Calculated properties

- CuScTe2 (space group P3m1, #156): HSE06 computed least direct gap 1.47 eV
- GeCl3 (space group R-3, #148): HSE06 computed least direct gap 4.76 eV
- AlICl6 (space group P2_1, #4): HSE06 computed least direct gap 3.43 eV
- NaLiZnS2 (space group P3m1, #156): r2SCAN computed least direct gap 2.47 eV [expt.: NaLiZnS2 (alloy, P-3m1): band gap 3.41 eV (UV-Vis transmission)]
- Rb4MgMoN4 (space group I222, #23): HSE06 computed least direct gap 3.05 eV
- CsCuO (space group Cmcm, #63): HSE06 computed least direct gap 2.22 eV
- RaSiO3 (space group Cmc2_1, #36): HSE06 computed least direct gap 5.45 eV
- RbSb3Se5 (space group Pnma, #62): r2SCAN+rVV10 computed least direct gap 0.93 eV
- Cs2TlBiF6 (space group I4/m, #87): HSE06 computed least direct gap 4.24 eV
- NbSCl (space group P-3m1, #164): vdW-DF-cx computed least direct gap 0.67 eV
- ZnP2 (zinc diphosphide) (space group I4_122, #98): HSE06 computed least direct gap 2.74 eV [expt.: ZnP2 (P43212): smallest direct gap 2.46 eV (at an unstated temperature)]
- SrCa2O2(O2) (space group I4/mmm, #139): r2SCAN computed least direct gap 3.24 eV
- BaZn2O3 (space group Cmc2_1, #36): r2SCAN computed least direct gap 2.40 eV
- ScOF (scandium oxide fluoride) (space group Pmmn, #59): HSE06 computed least direct gap 6.56 eV
- Na2Ca3AuSb3 (space group Amm2, #38): HSE06 computed least direct gap 1.08 eV, density 4.74 g/cm³, energy above competing phases 66 meV/atom
- Hg2Pt3O8 (space group R-3m, #166): r2SCAN computed least direct gap 1.02 eV
- TlAsSe2 (space group Cm, #8): HSE06 computed least direct gap 0.59 eV
- Li2CuTaO4 (space group P2/c, #13): HSE06 computed least direct gap 3.71 eV
- AgMgVO4 (space group Pnma): HSE06 computed least direct gap 3.92 eV
- KBH4 (space group P63mc): HSE06 computed least direct gap 8.08 eV
- Cd(N3)2 (cadmium diazide) (space group R-3m, #166): HSE06 computed least direct gap 4.41 eV
- alpha-disodium disilicate: HSE06 computed least direct gap 6.51 eV
- NbS2ICl (space group Cm, #8): HSE06 computed least direct gap 1.05 eV
- CaNb2O4 (space group Pbcm, #57): HSE06 computed least direct gap 2.36 eV
- KAgNb2O6 (space group R3): HSE06 computed least direct gap 3.72 eV
- CuMgF5 (space group C2/c, #15): HSE06 computed least direct gap 3.35 eV
- Cr2S3 (chromic sulfide) (space group Immm, #71): r2SCAN+rVV10 computed least direct gap 0.75 eV [expt.: Cr2S3 (R-3): band gap 0.98 eV (powder, UV-Vis absorption)]
- KPH2 (space group Imm2, #44): HSE06 computed least direct gap 3.06 eV
- La3InS6 (space group Pnn2, #34): r2SCAN computed least direct gap 1.40 eV
- Zn3PIBr2 (space group Pm, #6): HSE06 computed least direct gap 2.83 eV
- NiHfS2 (space group R3m, #160): HSE06 computed least direct gap 1.24 eV
- Li2(BF4)F (space group C2/m, #12): r2SCAN computed least direct gap 8.77 eV